Simulation summary

Within r2SCAN, tetragonal Sn6ScCa [No. 123] is found to have a N(E) within ~0.4 eV of EF of 0.426 states/eV per atom.
Substitutional Mn on the Ti site (Mn_Ti) in K2NiF4-type TiSr2O4 (on 1 of 5 sublattice sites) was studied in PBEsol, where its calculated widest gap in the density of states around EF equals 1.379 eV and its calculated E_LUMO − E_HOMO equals 1.379 eV. Measurements on undoped TiSr2O4 (I4/mmm) find a band gap of 3.5 eV (powder, UV-Vis against BaSO4).
A (100)-oriented surface of orthorhombic Ga5P2Sb3 [No. 44] (8.3 Å thin film) was studied in r2SCAN, where its ionisation energy equals 5.1 eV.
Within r2SCAN, InGa3P4 [Pm-3m] is found to have a mean atomic volume of 18 Å3/atom.